Compound  Symmetry  System  Theory  Remark  Result  lab value
C40 chromium disilicide  P6_222, no. 180  (0001) in-plane biaxial strain of +0.75%  HSE06  -  calculated E_g^dir 1.607 eV; total energy per atom referenced to zero strain 1.711 meV/atom; average in-plane stress (σ_xx + σ_yy)/2 (tensile > 0) 3.376 GPa  unstrained CrSi2 (P6222): smallest direct gap 0.67 eV (optical absorption)
CSi5  C222  +3% biaxial strain in the (010) plane  GFN1-xTB (tight binding)  doubtful: the gap is so narrow that the bands may be crossed or inverted  calculated E_g^dir 0.065 eV  -
HRhS2  Pmn2_1, no. 31  (010) in-plane biaxial strain of -1.6%  LDA  -  calculated E_g^dir 0.413 eV  -
BiSbOSe2  Cmc2_1, no. 36  -  HSE06  -  calculated E_g^dir 1.271 eV  -
BaMg2P2  I4/mmm  -  TASK  -  calculated E_g^dir 2.246 eV  -
CaBi2TiO6 (calcium bismuth titanium oxide)  P-6m2, no. 187  in the CaBi2HfO6 lattice  r2SCAN  -  calculated E_g^dir 0.395 eV  -
C4H7BrINTe2  Cc, no. 9  uniaxial [001] strain of +1%  r2SCAN  -  calculated E_g^dir 1.996 eV  -
Bi3SbO2S4  Cm, no. 8  under an applied pressure of 4.5 GPa  HSE06  -  calculated E_g^dir 1.720 eV  -
C10H14O4Pt  P-1, no. 2  -  HISS  -  calculated E_g^dir 4.163 eV  -
Ba5As2OTe  P4/mmm, no. 123  -  MN12-SX  -  calculated E_g^dir 0.975 eV  -
Hg2Zn5S7  I-4m2  -2% biaxial strain in the (001) plane  PBEsol  -  calculated E_g^dir 0.709 eV  -
KInSe2 (potassium indium selenide)  R-3m, no. 166  in the AgInSe2 lattice  HSE06  -  calculated E_g^dir 2.875 eV; G_H 32.45 GPa; VRH-averaged elastic modulus E 86.90 GPa; second-order elastic constant C11 132.8 GPa; second-order elastic constant C12 67.17 GPa; second-order elastic constant C13 75.85 GPa  KInSe2 (C2/c): band gap 2.71 eV (film, UV/visible spectroscopy)
C2H12F6N6Ti  C2/m, no. 12  (001) in-plane biaxial strain of +1.2%  r²SCAN+D3(BJ)  -  calculated E_g^dir 3.292 eV  -
TeAsI  P21/m  +2.4% biaxial strain in the (100) plane  evGW@r²SCAN  -  calculated E_g^dir 1.420 eV  -
Li2Ga2S3Te  C2  -  HSE06  -  calculated E_g^dir 3.531 eV; orientationally averaged effective hole mass (harmonic average) 0.612 m₀  -
GaAl3P2Sb2  Amm2  -3% uniaxial strain along [001], other dimensions held  HSE06  -  calculated E_g^dir 1.126 eV; orientationally averaged effective hole mass (harmonic average) 0.232 m₀; total energy per atom referenced to zero strain 7.614 meV/atom; uniaxial normal stress (compression negative) -3.336 GPa  -
InOBr  Pmmn  -  MS1  -  calculated E_g^dir 2.831 eV  -
alpha-carbon tetrafluoride  C2/c, no. 15  -  HSE06+D3  -  calculated E_g^dir 11.89 eV  -
GaAl4N5  I-4  -  PBEsol  -  calculated E_g^dir 3.562 eV  -
GeBi2Sb2S7  P3m1, no. 156  -  r²SCAN+rVV10  -  calculated E_g^dir 0.739 eV  -
carbon dioxide  Pbcn, no. 60  under an applied pressure of 1 GPa  HSE06+D3  -  calculated E_g^dir 8.409 eV  -
ordered Ta1.5Nb0.5O5  Cm, no. 8  under an applied pressure of 4 GPa  GW (G₀W₀@PBEsol)  -  calculated E_g^dir 3.279 eV  -
ordered ZnS0.25Se0.75  Amm2, no. 38  uniaxial [010] strain of -1%  AM05  -  calculated E_g^dir 1.562 eV  -
calcium telluride  R-3m, no. 166  -  mTASK  -  calculated E_g^dir 4.665 eV  -